crystal, symmetry, case, theory, remark, result, lab value
defect chalcopyrite mercury selenogallate, -, -, DFT-PBEsol, -, lattice parameter a 5.728 angstrom; lattice parameter c 10.81 angstrom; density 6.140 g cm⁻³; average nearest-neighbour interatomic distance 2.457 angstrom, "a = 5.715, c = 10.78 Å (defect chalcopyrite, 298 K), density 6.18 g/cm³ (defect chalcopyrite)"
MgCd5S3Te3, Pm, +3.6% biaxial strain in the (001) plane, DFT-PBE, doubtful, strain energy 17.24 meV per atom, -
Tl2ZnSnS4, C2/m, -, DFT-PBE, -, formation energy per atom -0.42 eV atom⁻¹, -
Ti3SiO8, C2/m, "+2% biaxial strain in the (001) plane, other dimensions held", GFN1-xTB (tight binding), -, strain energy 9.151 meV per atom; ⟨σ∥⟩ (tension positive) 7.894 GPa, -
LiLa2RuO6, P2_1/c, -0.75% biaxial strain in the (100) plane, DFT-PBE, not the ground state, atomic volume 12.5 Å³/atom, unstrained LiLa2RuO6 (P21/c): volume 12.20 Å³/atom (diffraction)
tetragonal perovskite lead titanium oxide, -, +2% biaxial strain in the (001) plane, GW (G₀W₀@LDA), -, calculated band gap Eg 3.48 eV, -
InScO3, P3m1, on the lattice of YScO3, LAK, -, electron effective mass 0.34 m_e, -
HfNb2N3, P4/mmm, -, DFT-PBE, -, average DOS within approximately ±0.4 eV of the Fermi level 0.451 states/eV per atom, -
ScGaAs2, R-3m, -, DFT-PBEsol, -, atomic volume 19.5 Å³/atom, -
Sn3PtS6Se2, Cm, at 1 GPa, GW (G₀W₀@PBE), -, calculated band gap Eg 1.27 eV, -
NbMoTe4, -, two-dimensional (2D) nanosheet, BLYP, -, average DOS within approximately ±0.2 eV of the Fermi level 0.369 states/eV per atom, -
TiNbMo2, P2/m, -, SevenNet-l3i5 (machine-learned potential), -, GH 28.97 GPa; Young's modulus E in the Hill approximation 82.43 GPa; Poisson's ratio (Voigt–Reuss–Hill average) 0.423; vL (polycrystal) 5.090 km/s; S-wave velocity of the polycrystalline material 1.862 km/s; Debye temperature derived from elastic moduli 247.1 K, -
WSSe, -, "two-dimensional (2D) nanosheet, +0.8% biaxial strain in its plane", GFN1-xTB (tight binding), -, lowest q = 0 optical phonon frequency ν_opt (minus sign if imaginary) 210.9 cm^-1, -
Hg3Zn3SSe5, P3m1, -, PET-OMAD-S (machine-learned potential), -, K0 56 GPa, -
Cs2MoNaF6, Fm-3m, "+2.4% biaxial strain in the (111) plane, other dimensions held", optB86b-vdW, -, largest on-site spin moment 2.602 Bohr magnetons, -
In5NP2As2, R3m, -, DFT-PBE, -, formation energy per atom -0.05 eV atom⁻¹, -